We ran PBE+D3(BJ) on ordered W0.5Mo0.5S0.25Se1.75 (P3m1, trigonal) (-2.4% biaxial strain in the (0001) plane) and found that its volume per atom is 18.7 Å^3/atom.
We ran MACE-MPA-0 (machine-learned potential) on LaNaTi2O6 (P4/mmm) and found that its volume per atom is 12.0 Å^3/atom.
We ran DFT (PBEsol) on ScAl2B2N5 (R3m, rhombohedral) and found that its volume per atom is 9.3 Å^3/atom.
We ran DFT (PBE) on monoclinic barium bismuthate (C2/m, monoclinic) (-0.5% uniaxial strain along [010]) and found that its volume per atom is 17.0 Å^3/atom. Experimentally, unstrained BaBiO3 (C2/m) has a volume of 16.51 Å³/atom (diffraction).
We ran TPSS on zinc-blende CdTe (F-43m) and found that its volume per atom is 36.1 Å^3/atom. Experiment gives CdTe (F-43m) a volume of 34.01 Å³/atom (diffraction).
When rhombohedral aluminium carbide (+1.2% uniaxial strain along [1-100]) is calculated with DFT (PBE), the volume per atom is 11.7 Å^3/atom. Experiment gives unstrained Al4C3 (R-3m) a volume of 11.42 Å³/atom (diffraction).
When ordered In0.2Ga0.8As0.4Sb0.6 (I-4m2, tetragonal) is calculated with PET-OMAD-S+D3(BJ) (machine-learned potential), the volume per atom is 26.3 Å^3/atom.
When K2NiF4-type C2S is calculated with rigid-ion Morse (force field), the volume per atom is 11.0 Å^3/atom. In experiments on Ca2SiO4 (P21/c), the volume is 12.36 Å³/atom (diffraction).
We ran GFN1-xTB (tight binding) on carbon (R-3m, rhombohedral) (started as R-3m (form 1)) and found that its volume per atom is 8.7 Å^3/atom. In experiments on C (Fd-3m), the volume is 5.67 Å³/atom (293 K, diffraction).
When PbRuO3 (Imma, orthorhombic) is calculated with MACE-MPA-0 (machine-learned potential), the volume per atom is 12.8 Å^3/atom.
When In3GaAl2Sb6 (P-4m2, tetragonal) is calculated with DFT (r2SCAN), the volume per atom is 32.1 Å^3/atom.
We ran DFT (PBEsol) on Nb4VN5 (P-6m2, hexagonal) (+2% biaxial strain in the (0001) plane) and found that its volume per atom is 10.6 Å^3/atom.